Calculated properties

Mo1 Pt1 Se3 Te1 (space group Cm); SCAN+rVV10; V/N: 22 Å³/atom
Bi4 Cs1 Te6 (space group C2/m), (100) plane strained biaxially by +2%; GGA-PBEsol; V/N: 37 Å³/atom; vs experiment: unstrained Bi4 Cs1 Te6 (C2/m): volume = 36.49 Å³/atom (293 K, diffraction)
Hf1 Ni2 Ru4 Zn1 (space group Amm2); GGA-PBEsol; V/N: 13 Å³/atom
Hf3 O10 Sn2 (space group R-3m); r²SCAN; V/N: 11 Å³/atom
As2 Ce1 Co1 Ni1 (space group P4/nmm); SevenNet-l3i5 (machine-learned potential); V/N: 16 Å³/atom
Ag2CdGeS4 (space group Pmn21); r²SCAN; V/N: 23 Å³/atom
Hf2 O8 Ru1 Ti1 (space group C2/m); PET-OMat-S (machine-learned potential); V/N: 12 Å³/atom
Al4 Co3 Ru1 (space group P4/mmm); HSE; V/N: 12 Å³/atom
Pb4SSe2Te (space group P2/m); GGA-PBEsol; V/N: 29 Å³/atom
AgCuAl (space group Imma); PET-OMAD-S (machine-learned potential); V/N: 14 Å³/atom
Ba1 O3 Sr2 (space group Immm), ordered Imm2 structure; r2SCAN+D4; V/N: 18 Å³/atom
Li2 Mg1 S4 Si1 (space group I-42m); PET-OMat-S (machine-learned potential); V/N: 20 Å³/atom